First-principles data

formula & symmetry & case & method & remark & formation enthalpy [eV/atom] & measured \\
\hline
Ti3Nb3C4 & P3m1 & - & r²SCAN & - & -0.66 & - \\
KBiO$_{2}$ (potassium bismuth oxide) & R-3m & - & RPBE & - & -1.24 & - \\
InGaAsBi & Pmm2 & - & PBE+D3(BJ) & doubtful: it includes the strain energy of another functional's geometry & -0.03 & - \\
Rb4WS4 & P-43m & - & optB88-vdW & doubtful: it includes the strain energy of another functional's geometry & -1.10 & - \\
K$_{4}$AgAuP$_{2}$ (potassium silver gold phosphide) & C2/m & C2/m atomic arrangement with 33% mixed pairs & PET-MAD-S 1.6 (machine-learned potential) & - & -0.54 & - \\
Al$_{6}$ZnSiN$_{8}$ & Pm & - & WC & - & -1.51 & - \\
VTiCN & P4/mmm & - & LAK & doubtful: it includes the strain energy of another functional's geometry & -1.03 & - \\
VPtS4 & P2/m & - & LDA & - & -0.75 & - \\
TiTaGe4 & F222 & - & PBEsol & - & -0.42 & - \\
Ca$_{2}$TiTaO$_{6}$ (calcium titanium tantalum oxide) & P4/mmm & - & MACE-MPA-0 (machine-learned potential) & - & -3.12 & - \\
intermetallic Gd$_{3}$Cu$_{3}$Bi$_{4}$ & I-43d & - & PBE+U & - & -0.52 & - \\
α-quartz silica & P3$_{2}$21 & - & WC & doubtful: it includes the strain energy of another functional's geometry & -2.77 & formation enthalpy -910.6 kJ/mol (298.15 K, CODATA key value) \\